[r²SCAN+U] nickel diarsenate (Ni₂As₂O₇) (P1): net magnetic moment = 0.0 μB per atom
[r²SCAN] MgMnSnS₄ (Imma): net magnetic moment = 0.0 μB per atom
[r²SCAN+U] Bi₂AuPuO₈ (P-1): net magnetic moment = 0.1 μB per atom
[r²SCAN] CrCoRh (Cmcm): net magnetic moment = 0.0 μB per atom
[r²SCAN] V₃RhC (C2/m): net magnetic moment = 0.0 μB per atom
[r²SCAN+rVV10] NaBaNpBr₆ (P-31c): net magnetic moment = 0.4 μB per atom
[r²SCAN] Mo₂CrPd₈ (C2/m): net magnetic moment = 0.0 μB per atom
[r²SCAN] NpO(PO4) (Pnma): net magnetic moment = 0.0 μB per atom
[r²SCAN] ZrMnP (P-62m): net magnetic moment = 0.0 μB per atom [lab value: ZrMnP (Pnma): net moment = 0.633 μB/atom (at 50 K, by magnetometry, on a single crystal)]
[r²SCAN+U] KVO2Cl (P21/m): net magnetic moment = 0.2 μB per atom
[r²SCAN] VFeIrGa (F-43m): net magnetic moment = 0.0 μB per atom
[r²SCAN+U] Bi4CoFe3O8(AsO4)4 (P-1): net magnetic moment = 0.0 μB per atom
[r²SCAN+U] MnTiV4O12 (C2): net magnetic moment = 0.4 μB per atom
[r²SCAN+rVV10] La₄CoSb₂ (I4/mmm): net magnetic moment = 0.0 μB per atom
[r²SCAN] CaCrNpO₆ (C2/c): net magnetic moment = 0.3 μB per atom
[r²SCAN+rVV10] CsPuBr₅ (P-1): net magnetic moment = 0.6 μB per atom
[r²SCAN] Ba₁₂Au₆Sn (Im-3): net magnetic moment = 0.0 μB per atom
[r²SCAN+rVV10] Na₃Bi₃US₈ (R-3m): net magnetic moment = 0.0 μB per atom
[r²SCAN+rVV10] Na₂USb₂S₆ (C2/m): net magnetic moment = 0.0 μB per atom
[r²SCAN] Cu₃In₂Cr₄Se₁₂ (C2/m): net magnetic moment = 0.5 μB per atom
[r²SCAN] La2CuSn2 (C2/m): net magnetic moment = 0.0 μB per atom
[r²SCAN] Sr₂BiPdO₆ (P2₁/c): net magnetic moment = 0.0 μB per atom
[r²SCAN+U] CaV₂O(PO₄)₂ (Pnma): net magnetic moment = 0.3 μB per atom
[r²SCAN] CsBaPdO₃ (C2/m): net magnetic moment = 0.0 μB per atom
[r²SCAN] CoIrZn₆ (Pmm2): net magnetic moment = 0.0 μB per atom
[r²SCAN] VNiSi (Pnma): net magnetic moment = 0.0 μB per atom
[r²SCAN] Ni₃RuPt₁₂ (P4/mmm): net magnetic moment = 0.5 μB per atom
[r²SCAN] La₅ZnIn₄ (P4/mmm): net magnetic moment = 0.0 μB per atom
[r²SCAN] Pd₂MnIn (Pmmm): net magnetic moment = 0.0 μB per atom
[r²SCAN+rVV10] Na₃GdI₃Br₃ (R3): net magnetic moment = 0.7 μB per atom
[r²SCAN+rVV10] Y5NiSb2 (Pnma): net magnetic moment = 0.1 μB per atom
[r²SCAN] Cs₃NbF₆ (P-1): net magnetic moment = 0.2 μB per atom